Simulation summary

PBE+D3(BJ) predicts that HfSeS (space group P3m1, #156) has a theoretical Eg^dir of 1.520 eV. PBE0@PBE gives a two-dimensional (2D) nanosheet of monoclinic InSe (1 layer thick) a theoretical Eg^dir of 3.346 eV. As measured, bulk InSe (layered) has a smallest direct gap of 1.42 eV (optical). HSE06 predicts that the (11-20) surface of Y2ScAlN4 (space group R3m) (8.2 Å film) has a theoretical Eg^dir of 1.595 eV. HSE06@PBE predicts that a (11-20)-oriented surface of w-BN (space group P63mc, #186) (film 12.7 angstroms in thickness) has a theoretical Eg^dir of 5.770 eV. Experimentally, BN (hexagonal layered, P63/mmc) has a smallest direct gap of 6.36 eV (film, 300 K, photocurrent excitation spectroscopy). HSE06@PBE gives the (100) surface of PbCdSe2 (space group Pmn21) (6.1 Å film) a theoretical Eg^dir of 1.348 eV. HSEsol predicts that Sn3PbO4 (space group Amm2, #38) has a theoretical Eg^dir of 2.316 eV. GGA-PBE predicts that a (001)-oriented surface of orthorhombic perovskite AlScO3 (film 7.5 angstroms in thickness) has a theoretical Eg^dir of 3.620 eV. GGA-PBE predicts that α-WO3 (space group P4/ncc, #130) has a theoretical Eg^dir of 1.015 eV. In the lab, WO3 (P21/c) shows a smallest direct gap of 3.5 eV (direct optical gap, photoelectrochemical). HSEsol gives Ga3PAsSb (space group Imm2, #44) a theoretical Eg^dir of 1.164 eV. HSE06@PBE predicts that Al2B3P5 (space group Cm, #8) has a theoretical Eg^dir of 1.516 eV. HSEsol gives a (110)-oriented surface of cubic ZnSe (film 10.0 angstroms in thickness) a theoretical Eg^dir of 2.828 eV. Measurements on bulk ZnSe (F-43m) find a band gap of 2.6 eV (0 K). LDA predicts that In2AlAs2Sb (space group Imm2) (remark: doubtful: the gap is so narrow that the bands may be crossed or inverted) has a theoretical Eg^dir of 0.071 eV.